First-principles data

compound & space group & case & theory & remark & result & observed \\
\hline
Ti-Mn-Ga compound TiMnGa$_{2}$ & P4/mmm & - & r²SCAN & - & theoretical density 6.75 g/cm3; decomposition energy (negative if stable) -12 meV atom⁻¹; E$_{coh}$ 3.80 eV/atom; DOS at the Fermi level 0.52 per eV per atom & - \\
Na1 S3 Sc2 & P$\bar{3}$m1, #164 & spin-orbit: if heavy & isotropic Eliashberg theory in r2SCAN & - & superconducting transition temperature from isotropic Eliashberg theory 0.2 K & - \\
stillwellite-type BaBAsO$_{5}$ & - & - & Boltzmann equation in r2SCAN & - & wave-like tunneling fraction of the lattice thermal conductivity at 300 K from the Boltzmann transport equation with r2SCAN 33.51 %; κ$_{ph}$ anisotropy ratio (max/min, 300 K, r2SCAN-BTE) 3.33; lowest principal lattice thermal conductivity at 300 K from the phonon Boltzmann equation with r2SCAN force constants 0.83 W/m·K; average relative linewidth ⟨Γ/ω⟩ at 300 K from the r2SCAN phonon Boltzmann equation 6.02 %; Tr(κ$_{L}$)/3 at 300 K from DFT (r2SCAN) and the Boltzmann transport equation 1.47 W/m·K & - \\
imiterite (Ag$_{2}$HgS$_{2}$) & P2$_{1}$/c & - & r2SCAN+rVV10 & - & mean atomic volume 20.2 A^3/atom & volume 20.34 Å³/atom (diffraction) \\
CsAs$_{5}$S$_{8}$ & Cm & - & HSE06 & - & hole Fermi surface complexity factor (HSE06) 2.6; smallest principal hole effective mass (HSE06) 0.42 mₑ; largest principal hole effective mass (HSE06) 4.43 mₑ; smallest HSE06-calculated vertical energy distance from the hole band to the next band near the VB edge 0.18 eV; assured hole complexity factor calculated with the HSE06 hybrid functional 2.6; assured DOS mass m$_{d}$* for holes from HSE06 1.94 mₑ & - \\
terbium telluride (Tb$_{5}$Te$_{4}$) & I4/m & - & r2SCAN+rVV10 & 4f moments left out & magnetic moment per atom 0.00 μB/atom & - \\
Zr$_{5}$O$_{2}$N(11$\bar{1}$) surface & C2/c & - & r²SCAN & - & specific surface energy 1.86 J m⁻² & - \\
BaZn3Al2 & Cmcm & pair: Al Zn & a learned potential & - & minimum MLIP antisite pair formation energy (cells relaxed with the MLIP, not with DFT) 0.09 eV; ΔE of the lowest-energy other atomic arrangement vs. the reference crystal by machine-learning force field (minimal cells, or any cell if clearly more stable than the reference, MLFF-relaxed and not DFT-relaxed) 6 meV atom⁻¹ & - \\
zirconium oxide (Zr$_{3}$O) & P6$_{3}$22 & - & r²SCAN & - & calculated bandgap energy 0.00 eV & - \\
Y-Pd-Zn compound Y$_{3}$Pd$_{2}$Zn$_{9}$ & Immm & (112) face & r²SCAN & - & WF 3.53 eV & - \\
sodium strontium zinc silicide (NaSrZn$_{3}$Si) & Fmmm & - & r2SCAN+rVV10 & - & mean atomic volume 22.2 A^3/atom & - \\
lanthanum cobalt bromide (La$_{2}$Co$_{2}$Br) & P$\bar{6}$m2 & - & r2SCAN, from the optical spectrum & - & free-carrier plasma frequency ω$_{p}$ 1.99 eV & - \\